Simulation summary

## ordered Sn$_{0.5}$Ge$_{0.5}$Te$_{0.5}$Se$_{0.5}$, sheet
PBE+rVV10L results
remark: doubtful
EA: 3.70 eV

## ordered Sc$_{0.6}$Al$_{0.2}$In$_{0.2}$N (space group Cm, #8), neutral scandium-site vacancy (site 3 of 3), 30-atom cell, chemical potentials of the pure elements
r²SCAN results
remark: doubtful: it includes the strain energy of another functional's geometry
E$_{form}$: 9.63 eV

## AlCu (space group R$\bar{3}$m, #166)
PBE+rVV10L results
theoretical band-gap energy: 0.00 eV
expt.: AlCu (body-centered orthorhombic): band gap = 0 eV (metallic, no gap)

## cinnabar-type HgSe (10$\bar{1}$0) surface, film thickness 13.5 Å
HSE06 results
IP: 6.15 eV
expt.: HgSe (F-43m): ionisation energy = 5.8 eV (photoelectric threshold)

## CaMg$_{2}$Bi$_{2}$ (0001) surface (space group P$\bar{3}$m1, #164), film thickness 15.2 Å
HSE06@PBE results
IP: 4.03 eV

## ZrPtSi (space group F$\bar{4}$3m, #216)
PBEsol results
cell volume per atom: 18.6 Å3/atom
expt.: ZrPtSi (Pnma): volume = 16.17 Å³/atom (295 K, diffraction)

## rock salt PbTe (001) surface (space group Fm$\bar{3}$m, #225), film thickness 12.9 Å
HSE06 results
IP: 4.86 eV
expt.: PbTe (Fm-3m): ionisation energy = 5 eV (photoemission threshold)

## W$_{2}$MoGeSi$_{5}$ (space group Cm, #8)
r²SCAN results
lattice parameter along the a axis: 7.870 angstrom
b lattice parameter: 4.565 angstrom
lattice parameter c: 7.898 angstrom

## TiNbO4 (space group I-4m2), (100) surface, 3.9 Å film
r2SCAN+rVV10 results
average DOS within approximately ±0.2 eV of the Fermi level: 0.330 states/eV per atom

## Sr$_{2}$Ag$_{2}$AsPb (11$\bar{2}$0) surface (space group P$\bar{6}$m2, #187), film thickness 4.7 Å
PBE+D3(BJ) results
work function: 3.60 eV

## Cd$_{4}$SO$_{3}$ (space group Pm$\bar{3}$m, #221)
LDA results
cell volume per atom: 14.0 Å3/atom

## Hf2Zr3AlN6 (space group C2)
PBEsol results
average DOS within approximately ±0.4 eV of the Fermi level: 0.233 states/eV per atom

## MoWN2 (space group P-6m2)
LDA results
average DOS within approximately ±0.4 eV of the Fermi level: 0.555 states/eV per atom

## ordered Cd$_{0.5}$Zn$_{0.5}$Cl$_{2}$ (space group C2/m, #12)
PET-OMAD-S+D3(BJ) (machine-learned potential) results
Voigt–Reuss–Hill shear modulus: 13.79 GPa
E$_{Hill}$: 35.58 GPa

## ordered BiSbTe$_{2.5}$Se$_{0.5}$, sheet
HSE06 results
theoretical band-gap energy: 1.14 eV

## Cs$_{2}$CaZnBr$_{6}$ (110) surface (space group Fm$\bar{3}$m, #225), film thickness 11.8 Å
PBE results
IP: 6.23 eV

## wurtzite AlP, neutral aluminum-site vacancy, 48-site supercell
PBE results
theoretical maximum bandgap in the neighbourhood of the Fermi energy: 1.668 eV
theoretical ε(lowest unoccupied) − ε(highest occupied): 0.039 eV
expt.: undoped AlP (zincblende, F-43m): band gap = 2.41 eV (300 K, indirect)

## ordered Zr$_{0.5}$Ti$_{0.5}$Si (space group Pmc2$_{1}$, #26), neutral zirconium-site vacancy, 32-site supercell
optB86b-vdW results
average DOS within approximately ±0.4 eV of the Fermi level: 0.468 states/eV per atom

## cubic BSb, silicon substitutional on boron, site fraction 1/16
PW91 results
remark: doubtful
cell spin magnetic moment: 0.332 Bohr magnetons
maximum local spin moment: 0.031 Bohr magnetons

## GeSe$_{2}$ (110) surface (space group I$\bar{4}$2d, #122), film thickness 12.9 Å
PET-OMat-S (machine-learned potential) results
γ$_{surf}$: 0.39 J/m2

## ordered MgI$_{1.25}$Br$_{0.75}$ (space group Cm, #8), sheet, 2-layer-thick film
HSE06@PBE results
IP: 7.04 eV

## GeSi4C (space group Imm2), (010) surface, 5.5 Å film
PBEsol results
average nearest-neighbor distance: 2.118 angstrom
geometric slab thickness excluding atomic radii: 4.574 angstrom
min. internuclear distance: 1.878 angstrom

## spinel CuRh2S4 (space group Fd-3m)
PBE results
formation energy from the elements: -0.45 eV/atom

## V$_{2}$CrFe (110) surface (space group P4/mmm, #123), film thickness 8.1 Å
PBEsol results
remark: doubtful
theoretical band-gap energy: 0.00 eV

## La5YO9 (space group Cm)
PBEsol results
lattice parameter along the a axis: 20.07 angstrom
b lattice parameter: 3.872 angstrom
lattice parameter c: 5.993 angstrom

## TiSiC2 (space group P3m1), (11-20) surface, 9.7 Å film
PBEsol results
theoretical band-gap energy: 0.96 eV

## ScIn$_{3}$O$_{6}$ (space group R3, #146), titanium substitutional on scandium, site fraction 1/4
r²SCAN results
lattice parameter along the a axis: 5.476 angstrom
lattice parameter c: 14.51 angstrom
average distance from the dopant site to its 6 nearest neighbors: 2.028 angstrom
atomic volume change ΔΩ/Ω$_{0}$: -0.108 %

## ordered SrHf$_{0.5}$Zr$_{0.5}$O$_{3}$ (space group I4/m, #87), lanthanum substitutional on strontium, site fraction 1/8
PBE results
ΔE$_{sub}$: 0.63 eV

## AuFeTe2 (space group P-3m1)
PW91 results
remark: doubtful: it includes the strain energy of another functional's geometry
formation energy from the elements: 0.28 eV/atom

## MoW$_{2}$Sn$_{6}$ (space group C222, #21)
PET-OMAD-S (machine-learned potential) results
cell volume per atom: 19.1 Å3/atom

## GaAl$_{2}$N$_{3}$ (space group P3m1, #156), magnesium substitutional on aluminum (site 1 of 4), 8.33% Mg doping
PBE results
theoretical maximum bandgap in the neighbourhood of the Fermi energy: 2.936 eV
theoretical ε(lowest unoccupied) − ε(highest occupied): 0.000 eV
expt.: GaAl2N3 (alloy, P63mc): band gap = 4.87 eV (film, optical transmittance and reflectance)

## MgSiN2 (space group R-3m)
r2SCAN+rVV10 results
theoretical band-gap energy: 5.08 eV
expt.: MgSiN2 (wurtzite-type superstructure, orthorhombic, Pna21): band gap = 5.6 eV (powder, X-ray absorption and emission spectroscopy)